Computed values

crystal & space group & case & functional & mean atomic volume [Å^3/atom] & experiment \\
\hline
Ta2Hf3Zn2O13 & P1 & spin-restricted & hybrid DFT (HSE06) & 11.1 & - \\
MoVAlO7 & Pnma & - & DFT (r2SCAN) & 14.0 & volume = 13.99 Å³/atom (293 K, diffraction) \\
Ni6MoTa & Pmm2 & - & DFT (r2SCAN) & 11.8 & - \\
Pb2AuCs3Ge2 & Pmmn & - & r²SCAN+rVV10 & 40.2 & - \\
RhO2H & Pmn21 & spin-restricted & optB86b-vdW & 8.3 & - \\
Fe3CuY4O12 & P-1 & - & r²SCAN+U & 11.2 & - \\
AgTlSe & Pnma & - & DFT (PBE) & 25.4 & volume = 25.11 Å³/atom (diffraction) \\
TaKF6 & Cmcm & - & DFT (PBE) & 27.6 & - \\
CsCl-type TlI & Pm-3m & - & DFT (r2SCAN) & 38.2 & volume = 36.99 Å³/atom (diffraction) \\
RhMnP & Pnma & - & DFT (r2SCAN) & 13.4 & - \\
3R-Ta2CS2 & R-3m & - & DFT (r2SCAN) & 16.6 & - \\
ScI3 & R-3 & - & r²SCAN+D4 & 38.9 & - \\
MnNiI2 & P-4m2 & - & r²SCAN+rVV10 & 25.6 & - \\
Li2YCuAs2 & P3m1 & - & DFT (r2SCAN) & 16.7 & - \\
H3O5KS & Pna21 & - & r²SCAN+rVV10 & 11.3 & - \\
Y4Rb3Sb3S12 & P-1 & - & r²SCAN+rVV10 & 27.2 & - \\
Mo4LaP12 & Im-3 & - & DFT (PBE) & 17.4 & - \\
CrMgLa2O6 & P21/c & - & DFT (PBE) & 12.1 & - \\
RbSnCl3 & Pnma & - & r²SCAN+rVV10 & 31.4 & - \\
EuLi4Sb2 & R-3m & - & r²SCAN+rVV10 & 22.3 & - \\
Ag2TlKSe2 & P21/m & - & DFT (PBEsol) & 23.8 & - \\
GaLi2Ge & P63/mmc & - & DFT (r2SCAN) & 17.3 & - \\
Fe7C3 & P63mc & - & DFT (r2SCAN) & 9.1 & Fe7C3 (Pnma): volume = 9.31 Å³/atom (diffraction) \\
Fe4MnSrO8 & P-31m & - & r²SCAN+U & 12.8 & - \\